1. Mn<sub>5</sub>Ti(PO<sub>4</sub>)<sub>6</sub> (#1): HSE06 highest Mn on-site moment magnitude within atom-centered spheres 4.25 μB
2. Ba<sub>3</sub>LaPt<sub>2</sub>O<sub>9</sub> (#15): HSE06 highest Pt on-site moment magnitude within atom-centered spheres 0.19 μB, highest O on-site moment magnitude within atom-centered spheres 0.10 μB
3. CoRe<sub>2</sub>O<sub>8</sub>·4H<sub>2</sub>O (#2): HSE06 highest Co on-site moment magnitude within atom-centered spheres 2.64 μB
4. Rb<sub>3</sub>CaNi<sub>2</sub>F<sub>9</sub> (#164): HSE06 highest Ni on-site moment magnitude within atom-centered spheres 1.76 μB
5. Cs<sub>2</sub>CoTeO<sub>6</sub> (#12): HSE06 highest Co on-site moment magnitude within atom-centered spheres 1.08 μB
6. Ra3TcO6 (C2/m): HSE06 highest Tc on-site moment magnitude within atom-centered spheres 0.53 μB
7. AgCoTeO6 (Cc): HSE06 highest Co on-site moment magnitude within atom-centered spheres 0.89 μB, highest Ag on-site moment magnitude within atom-centered spheres 0.55 μB, highest O on-site moment magnitude within atom-centered spheres 0.11 μB
8. Y<sub>7</sub>BCl<sub>12</sub> (#148): HSE06 highest Y on-site moment magnitude within atom-centered spheres 0.13 μB
9. Cu<sub>3</sub>Co(OH)<sub>6</sub>Cl<sub>2</sub> (#4): HSE06 highest Co on-site moment magnitude within atom-centered spheres 2.65 μB, highest Cu on-site moment magnitude within atom-centered spheres 0.77 μB
10. CoAuF<sub>6</sub> (#2): HSE06 highest Co on-site moment magnitude within atom-centered spheres 3.04 μB, highest F on-site moment magnitude within atom-centered spheres 0.21 μB
11. KAgMnBr<sub>4</sub> (#11): HSE06 highest Mn on-site moment magnitude within atom-centered spheres 4.40 μB
12. Li4AlCrO6 (C2): HSE06 highest Cr on-site moment magnitude within atom-centered spheres 0.95 μB
13. RbNa2PtF8 (P2/m): HSE06 highest F on-site moment magnitude within atom-centered spheres 0.48 μB
14. KRhF<sub>5</sub> (#74): HSE06 highest Rh on-site moment magnitude within atom-centered spheres 0.59 μB
15. dibarium ferrite (Ba<sub>2</sub>Fe<sub>2</sub>O<sub>5</sub>) (#74): HSE06 highest Fe on-site moment magnitude within atom-centered spheres 4.02 μB, highest O on-site moment magnitude within atom-centered spheres 0.11 μB [experiment: BaFeO2.5 (monoclinic vacancy-ordered perovskite, P21/c): ordered moment = 4.2 μB (for Fe, 300 K, neutron powder diffraction)]
16. ZnCoIrO<sub>6</sub> (#163): HSE06 highest Ir on-site moment magnitude within atom-centered spheres 0.86 μB, highest O on-site moment magnitude within atom-centered spheres 0.30 μB, highest Co on-site moment magnitude within atom-centered spheres 0.14 μB